Formula & Space group & Case & Theory & Remark & Result & observed \\
\hline
Cu$_{2}$InScO$_{4}$ & No. 164 & - & MACE-MPA-0 (machine-learned potential) & - & volume 14 Å³ per atom & - \\
Ga4TeSe2S & P3m1 & - & PET-MAD-S 1.6+D3(BJ) (machine-learned potential) & - & volume 25 Å³ per atom & - \\
19H-silicon carbide & No. 156 & - & r²SCAN & doubtful: it includes the strain energy of another functional's geometry & energy of formation -0.4 eV per atom & SiC (3C, F-43m): formation enthalpy = -62.7 kJ/mol (298 K) \\
Cd3MgSe3Te & P3m1 & +0.5% uniaxial strain along [11-20] & GLLB-SC & - & hole mass (harmonic mean over directions) 0.471 m_e & - \\
W$_{2}$CoPt & No. 25 & - & PET-OMat-S (machine-learned potential) & - & energy of formation -0.1 eV per atom & - \\
breithauptite (nickel antimonide) & No. 194 & - & PBE & - & density of states within about 0.2 eV of the Fermi level 0.546 states/eV per atom; mean Fermi velocity 5.950 10⁵ m/s & - \\
InTe (indium monotelluride) & - & ultrathin sheet & r²SCAN & - & lowest optical phonon at the zone centre (negative if imaginary) 29.59 cm⁻¹ & - \\
SO$_{2}$ (sulphur dioxide) & No. 92 & - & PBE & doubtful & volume 24 Å³ per atom & SO2 (Aea2): volume = 18.45 Å³/atom (143 K, diffraction) \\
In$_{2}$AlSbAs$_{2}$ & No. 119 & - & PBE0 & - & calculated band gap 1.0 eV & - \\
B$_{6}$N$_{5}$P & No. 8 & - & rev-vdW-DF2 & doubtful & density of states within about 0.4 eV of the Fermi level 0.110 states/eV per atom & - \\
ScBi$_{2}$AlO$_{6}$ & No. 146 & - & SevenNet-l3i5 (machine-learned potential) & - & elastic constant C44 49.95 GPa; Poisson's ratio (Hill average) 0.340; longitudinal speed of sound in a polycrystal 5.319 km/s; transverse speed of sound in a polycrystal 2.621 km/s; elastic Debye temperature 369.0 K & - \\
NbNi$_{4}$Sn & No. 216 & with the lattice vectors of ZrNi$_{4}$Sn & r²SCAN & - & calculated band gap 0.0 eV & - \\